Simulation summary

When CdZn2SeTe2 [Cm] (on the lattice of CdZn2STe2) is calculated with r²SCAN (remark: without LO-TO splitting), the top optical phonon is 222 cm-1.
When ClK (pressurized to 8 GPa) is calculated with PW91 (remark: without LO-TO splitting), the top optical phonon is 221 cm-1. As measured, ClK (Fm-3m) at ambient pressure has a highest zone-centre phonon of 145.4 cm⁻¹.
We ran GGA-PBEsol on ordered In0.75Ga0.25Sb [Pmm2] (remark: without LO-TO splitting) and found that its top optical phonon is 200 cm-1.
We ran PET-OMat-S (machine-learned potential) on Ni4TiAl3 [Im-3m] (remark: without LO-TO splitting) and found that its top optical phonon is 336 cm-1.
We ran SevenNet-l3i5 (machine-learned potential) on O2PbSSn [I4mm] (remark: without LO-TO splitting) and found that its top optical phonon is 498 cm-1.
We ran GFN1-xTB (tight binding) on ordered Ge0.875Si0.125 [Pmm2] ((100) biaxial strain, ε = +1.5%) (remark: without LO-TO splitting) and found that its top optical phonon is 302 cm-1.
We ran GGA-PBE on B2 AlRu ((001) biaxial strain, ε = +1.5%) (remark: without LO-TO splitting) and found that its top optical phonon is 302 cm-1.
When N2Te [P63/mmc] (using the WN2 cell parameters) is calculated with GGA-PBEsol (remark: without LO-TO splitting), the top optical phonon is 1472 cm-1.
We ran GGA-PBEsol on a freestanding sheet of InTe (remark: without LO-TO splitting) and found that its top optical phonon is 205 cm-1.
When Si3Ge2Sn [P3m1] (+2.4% biaxial strain in the (0001) plane) is calculated with DFT-LDA (remark: without LO-TO splitting), the top optical phonon is 425 cm-1.
When AlB2-type TaB2 [P6/mmm] (+3.38% shear strain between [11-20] and [1-100]) is calculated with PET-MAD-S 1.6 (machine-learned potential) (remark: without LO-TO splitting), the top optical phonon is 871 cm-1.
We ran GGA-PBEsol on CdMg2O4Zn [P3m1] ((11-20) biaxial strain, ε = +1%) (remark: without LO-TO splitting) and found that its top optical phonon is 609 cm-1.
We ran PET-MAD-S 1.6 (machine-learned potential) on Cu2Ni [I4/mmm] ((001) biaxial strain, ε = +1.6%) (remark: without LO-TO splitting) and found that its top optical phonon is 250 cm-1.
When NiPt2Re [P4/mmm] is calculated with GGA-PBEsol (remark: without LO-TO splitting), the top optical phonon is 192 cm-1.
We ran MACE-MPA-0 (machine-learned potential) on GaAlCO [P63mc] (remark: without LO-TO splitting) and found that its top optical phonon is 632 cm-1.
When ordered Sn0.25Si0.75 [Pm] (using the GeSi3 cell parameters) is calculated with SevenNet-l3i5 (machine-learned potential) (remark: without LO-TO splitting), the top optical phonon is 524 cm-1.